Within optB88-vdW, InGaAsBi (space group R3m) (remark: doubtful: it includes the strain energy of another functional's geometry) is found to have a ΔHf of -0.03 eV/atom.

Measurements on H2NiO2 (P-3m1) find an ordered moment of 2 μB (beta, brucite type, powder, for Ni, neutron diffraction). β-H2NiO2 was studied in DFT-LDA, where its hole effective mass (harmonic mean over directions) equals 1.294 mₑ and its largest on-site spin moment equals 1.575 Bohr magnetons.

Within DFT-LDA, a two-dimensional (2D) nanosheet of Si3AsP2 (remark: doubtful) is found to have a valence band maximum below the vacuum level of 5.83 eV.

Within AM05, the (100) surface of TiVO4 (space group Cmmm) (13.0 Å film) (remark: doubtful: it includes the strain energy of another functional's geometry) is found to have an E_surf of 0.47 J m-2.